DFT results

When hexagonal AgBSi in P63/mmc, hexagonal (at 2.5 GPa) is calculated with PBE, the average volume per atom is 14.1 Å³ per atom. We ran r2SCAN on PbSnO2Te in I4mm and found that its electronic DOS in a window of about ±0.2 eV centered on the Fermi energy is 0.280 states/eV per atom. When tetragonal ordered Mg0.5Zn0.5O in P4/mmm, tetragonal is calculated with r2SCAN, the relative energy E_rel (reference: R-3m ordering) is -2.256 meV per atom. When SrMgSe2 in R-3m is calculated with PBEsol, the elastic stiffness coefficient c13 is 35.46 GPa, the elastic stiffness coefficient c33 is 94.00 GPa, the elastic stiffness coefficient c44 is 34.94 GPa, the VRH Poisson's ratio is 0.264, the aggregate compressional wave velocity VP is 4.569 km s⁻¹ and the transverse sound velocity vt of the polycrystalline aggregate is 2.589 km s⁻¹. We ran PBE on tetragonal Al5CoMoTi in P4/mmm, tetragonal (+1.5% uniaxial strain along [100]) and found that its c-axis length is 8.377 Å, its calculated density is 4.757 g/cm^3, its average nearest-neighbor distance is 2.653 Å, its minimum first-shell coordination distance d_min of Mo is 2.653 Å, its maximum first-shell bond length around molybdenum is 2.878 Å and its average transverse strain is -0.599 %. We ran r2SCAN on L12 FePt3 in Pm-3m, cubic (remark: not the ground state) and found that its average volume per atom is 14.7 Å³ per atom. In the lab, it shows a volume of 14.42 Å³/atom (diffraction). When orthorhombic LaKSi4 in Pmmm, orthorhombic is calculated with PET-OMat-S (machine-learned potential), the B0 is 30 GPa. When orthorhombic In2Ga2Sr in Imm2, orthorhombic (-1.6% biaxial strain in the (010) plane) is calculated with PBE, the electronic DOS in a window of about ±0.2 eV centered on the Fermi energy is 0.315 states/eV per atom, the E_strained − E_unstrained is 2.918 meV per atom and the mean in-plane stress (negative in compression) is -1.131 GPa. We ran PBE on orthorhombic MnCr2B2 in Pnnm, orthorhombic and found that its maximum local spin moment is 0.000 μB. We ran r2SCAN on pyrite PtP2 (+3% biaxial strain in the (001) plane) and found that its average electron effective mass is 0.20 m₀. When orthorhombic In5GaSbBi5 in Pmm2, orthorhombic (+1% uniaxial strain along [010]) is calculated with PBE+D3(BJ), the maximum first-shell bond length around bismuth is 3.141 Å and the average transverse strain is -0.384 %. When ZrMo3C2N2 in P-3m1 (+2% biaxial strain in the (11-20) plane) is calculated with PET-OMAD-S (machine-learned potential), the average volume per atom is 10.9 Å³ per atom. We ran PBE on monoclinic SnCoAg2O4 in C2/m, monoclinic (spins alternating (001) planes) and found that its average volume per atom is 13.9 Å³ per atom. We ran WC on MnCoPtNi in Imma (-3% biaxial strain in the (001) plane, other dimensions held) and found that its net spin moment is 1.06 μB per atom. We ran PET-OMAD-S+D3(BJ) (machine-learned potential) on WMo3S8 in P-6m2 (+1% biaxial strain in the (0001) plane) and found that its E_strained − E_unstrained is 3.067 meV per atom and its mean in-plane stress (negative in compression) is 2.957 GPa. We ran HSE06@PBE on rhombohedral TaLi7O6 in R3, rhombohedral and found that its calculated energy gap is 6.46 eV.